Simulation summary

## Co4Sc3Cr2V3O16 [P1]
r2SCAN results
volume: 10.9 Å³/atom

## TaCu3Po3Se [Pma2]
r2SCAN results
volume: 26.8 Å³/atom

## GeSi8C9 [P63cm]
r2SCAN+rVV10 results
volume: 10.5 Å³/atom

## SrIn2P2 [P63/mmc]
r2SCAN+rVV10 results
volume: 26.1 Å³/atom
experiment: volume = 25.86 Å³/atom (90 K, diffraction)

## LiCa7Cu16O32 [P1]
r2SCAN+U results
volume: 10.9 Å³/atom

## NaSr4SiS4 [P-4b2], no spin
r2SCAN results
volume: 27.1 Å³/atom

## Ni3Ge2 [Pnma]
r2SCAN results
volume: 12.5 Å³/atom

## Sc4Ta2C5 [P-3m1]
r2SCAN results
volume: 13.2 Å³/atom

## Nb3V7O20 [P1]
r2SCAN results
volume: 10.5 Å³/atom

## ferroelectric orthorhombic HfO2
r2SCAN results
volume: 11.1 Å³/atom
experiment: HfO2 (P21/c): volume = 11.53 Å³/atom (diffraction)

## Nb11Pd [P4/mmm]
r2SCAN results
volume: 17.7 Å³/atom

## ordered Fe3Ge0.5Si0.5 [P-6m2]
r2SCAN results
volume: 11.9 Å³/atom

## LiHgVO4 [Imma]
r2SCAN+U results
volume: 12.3 Å³/atom

## In2Si2O7 [P21/c]
r2SCANh results
volume: 11.8 Å³/atom
experiment: In2Si2O7 (C2/m): volume = 11.89 Å³/atom (300 K, diffraction)

## Li2Al2SeS3 [C2]
r2SCAN results
volume: 20.6 Å³/atom

## YSi [Fm-3m]
r2SCAN+rVV10 results
volume: 24.6 Å³/atom

## Rb4Ag33Cl2 [P-3]
r2SCAN+rVV10 results
volume: 22.6 Å³/atom

## Na4CuCl5 [C2/m]
r2SCAN results
volume: 22.4 Å³/atom

## Ta3NbO4(AsO4)4 [P21]
r2SCAN results
volume: 15.1 Å³/atom

## In3OTe [Pm-3m]
r2SCAN+rVV10 results
volume: 23.7 Å³/atom

## KGd(CO3)2 [Pmc21]
r2SCAN results
volume: 12.6 Å³/atom

## Ga2V4O9 [P-3c1]
r2SCAN results
volume: 9.9 Å³/atom

## Sc2TaNbSi4O16 [P-4m2]
r2SCAN results
volume: 10.4 Å³/atom

## WCo2Be [Fm-3m]
r2SCAN results
volume: 11.3 Å³/atom

## GaTeI [Pnnm]
r2SCAN results
volume: 37.8 Å³/atom

## Ni6Ag3Cd2In13 [P3m1]
r2SCAN results
volume: 19.6 Å³/atom

## HfFe6Ge6 [Immm]
r2SCAN results
volume: 13.8 Å³/atom
experiment: HfFe6Ge6 (P6/mmm): volume = 13.47 Å³/atom (diffraction)

## CaTa2O6 [R3]
r2SCAN results
volume: 13.1 Å³/atom
experiment: CaTa2O6 (Pnma): volume = 12.41 Å³/atom (diffraction)

## Na2PdS [Cmcm]
HSE06 results
volume: 19.7 Å³/atom

## Ni3CdInS2 [R-3m]
r2SCANh results
volume: 16.0 Å³/atom

## Ni14Pd2B [I4/mmm]
r2SCAN results
volume: 11.0 Å³/atom

## BaCaSiO4 [P212121]
PBE0 results
volume: 14.0 Å³/atom
experiment: BaCaSiO4 (P63mc): volume = 13.17 Å³/atom (diffraction)